Simulation summary

La6BiSe8 [No. 225]
functional: PBEsol
average volume per atom: 28.9 Å³/atom

W2MnPd9 [No. 123]
functional: r²SCAN+rVV10
average volume per atom: 14.8 Å³/atom

P2O3 [P21/m]
functional: PET-MAD-S 1.6+D3(BJ) (machine-learned potential)
average volume per atom: 15.1 Å³/atom
experiment: volume 16.60 Å³/atom (diffraction)

Sn3SeTe2 [No. 164], -1% uniaxial deformation along [0001]
functional: LAK
average volume per atom: 32.8 Å³/atom

Ca3SeO6 [No. 148]
functional: r2SCAN
average volume per atom: 12.3 Å³/atom

MgCd4S4Te [R3m], +1.2% uniaxial strain along [0001]
functional: HISS
average volume per atom: 26.4 Å³/atom

Sn5C4O [No. 71], (001) plane strained biaxially by -3%
functional: r2SCAN
average volume per atom: 13.3 Å³/atom

PtAgF6 [R-3], at 8 GPa
functional: LDA
average volume per atom: 11.2 Å³/atom

Ba2Pt2Pd2Sb3 [No. 119]
functional: PBEsol
average volume per atom: 24.8 Å³/atom

Ag3PSe4 [No. 31], (100) plane strained biaxially by +0.8%
functional: HSE06
remark: doubtful: this method may have relaxed the cell to another structure than the given one
average volume per atom: 25.4 Å³/atom

La4AgO7 [No. 12]
functional: r2SCAN
average volume per atom: 15.7 Å³/atom

La5Y3Sb8 [No. 166], (0001) plane strained biaxially by +0.75%
functional: r2SCAN
average volume per atom: 33.5 Å³/atom

Os2Sb2TeS [No. 2]
functional: MACE-MPA-0+D3(BJ) (machine-learned potential)
average volume per atom: 20.2 Å³/atom

TiNi5Cu2 [No. 139], (001) plane strained biaxially by -0.8%
functional: HSE12
average volume per atom: 11.1 Å³/atom

Hf4MoSi3 [No. 140], (110) plane strained biaxially by +1.6%
functional: PBEsol
average volume per atom: 17.4 Å³/atom

Pt3CoCu6Al2 [No. 8]
functional: r2SCAN
average volume per atom: 12.9 Å³/atom

AuScO2 [No. 166]
functional: HSE06
average volume per atom: 13.8 Å³/atom

K4CuAgSbBi [No. 8], +1% uniaxial deformation along [001]
functional: PBEsol
average volume per atom: 33.2 Å³/atom

TaNi [No. 62]
functional: r²SCAN+rVV10
average volume per atom: 14.2 Å³/atom

Ba2Bi2S7 [Imma]
functional: r2SCAN
average volume per atom: 28.8 Å³/atom

FeSi-type CrGe, +0.75% uniaxial deformation along [111]
functional: HSE06
average volume per atom: 16.1 Å³/atom

LiAg2PCl6 [No. 146]
functional: HSE06+D3
average volume per atom: 33.1 Å³/atom

δ-Ga2O3
functional: r2SCAN
average volume per atom: 10.0 Å³/atom
experiment: Ga2O3 (C2/m): volume 10.44 Å³/atom (273 K, diffraction)

MgPt2Ga [Fm-3m]
functional: r2SCAN
average volume per atom: 15.0 Å³/atom

spinel MgV2O4
functional: r2SCAN
remark: not the ground state
average volume per atom: 10.6 Å³/atom
experiment: volume 10.66 Å³/atom (diffraction)

NaK3ZrSe2S2 [No. 35]
functional: PET-MAD-S 1.6+D3(BJ) (machine-learned potential)
average volume per atom: 51.8 Å³/atom

C10H4F2O2Te [Pnma]
functional: HSE06+D3
average volume per atom: 12.5 Å³/atom

scheelite-type BaWO4 [No. 88], (100) plane strained biaxially by -2%
functional: SevenNet-0 (machine-learned potential)
average volume per atom: 17.3 Å³/atom

Sn4TeS7 [R3m]
functional: r²SCAN+rVV10
average volume per atom: 23.7 Å³/atom

tetragonal pentaerythritol (C5H12O4), at 2 gigapascals
functional: rVV10
average volume per atom: 6.8 Å³/atom
experiment: C5H12O4 (I-4) at ambient pressure: volume 7.49 Å³/atom (15 K, diffraction)

AgC4N3 [Ima2], -0.8% biaxial strain in the (010) plane
functional: MACE-MPA-0+D3(BJ) (machine-learned potential)
average volume per atom: 14.9 Å³/atom

AgCuZnSnSe4 [No. 5], ordered I-4 structure
functional: PBEsol
average volume per atom: 24.1 Å³/atom